Computed values

According to r2SCAN+U, manganese vanadium oxide (MnVO4) in Cmcm, No. 63 has a magnetization M of 0.0 Bohr magnetons per atom. At the HSE level, zinc indium sulfide (Zn5In2S8) in I-4m2, No. 119 shows a calculated energy gap of 2.6 eV. Experiment gives Zn5In2S8 (P3m1) a band gap of 2.88 eV (powder, diffuse reflectance). At the Boltzmann equation in the hybrid HSE06 level, CaFeV(P2O7)2 in P1, No. 1 (remark: without scattering by spins, k-mesh untested) shows a κ_L anisotropy (max/min) at room temperature from the HSE06 phonon BTE of 1.67, a lowest directional lattice thermal conductivity at room temperature from the Boltzmann transport equation with HSE06 of 2.45 W m⁻¹ K⁻¹ and a HSE06 lattice thermal conductivity κ_lat at room temperature, averaged over x, y and z of 3.37 W m⁻¹ K⁻¹. According to an independent-particle absorption spectrum (r2SCAN, shifted to HSE06's gap), Na3Ag3W2O6F6 in R-3, No. 148 has a calculated offset of the absorption edge above E_g of 0.39 eV, a birefringence at a wavelength of 589 nm of 0.174 and a n(589 nm) of 1.90. At the r²SCAN level, Li6ZnGe2 in P3m1 shows a magnetization M of 0.0 Bohr magnetons per atom. According to r²SCAN, CaCdSi2P4 in I-4, No. 82 has a formation energy per atom of -0.5 eV atom⁻¹. According to Meep, on r2SCAN, manganese nickel arsenide (MnNiAs) in Pnma, No. 62 has a wire grid polarizer contrast ratio at 365 nm of 25.4 dB and an optical transmission through the wire-grid polarizer (WGP) at 365 nm of 65 %. According to r²SCAN, a (201)-oriented surface of iron cobalt boride (Fe2CoB2) in P4/mbm, No. 127 has an E_surf of 2.5 J m-2. At the r²SCAN level, Si(CN2)2 in Pn-3m, No. 224 shows a highest zone-centre vibrational wavenumber excluding the longitudinal-optical (LO) shift of 2459 1/cm. At the r²SCAN level, FePt5Ga2 in Cmmm shows a crystal density of 16.55 g/cm³, an E_compound − E_competing phases of 17 meV atom⁻¹, a cohesive energy (E_coh) of 5.34 eV atom⁻¹ and an electronic DOS g(E_F) of 0.27 per eV per atom. At the r²SCAN level, a (133)-oriented surface of CaAg10Zn2 intermetallic in Fmmm, No. 69 shows an E_surf of 1.0 J m-2. At the r²SCAN level, a (001)-oriented surface of yttrium manganese iron oxide (Y2MnFeO6) in P2_1/c, No. 14 shows an E_surf of 1.2 J m-2. At the HSE level, CdP4O11 in P-1, No. 2 shows a calculated energy gap of 6.5 eV. At the r²SCAN level, hafnium aluminum carbide (Hf4AlC2) in Cmcm, No. 63 shows a magnetization M of 0.0 Bohr magnetons per atom. According to r2SCAN+rVV10, rubidium thallium oxide (Rb2Tl4O7) in P-31m, No. 162 has a cell volume per atom of 17 Å3/atom. At the HSE06+D3 level, ZnInAsS in R3m, No. 160 shows a cell volume per atom of 24 Å3/atom.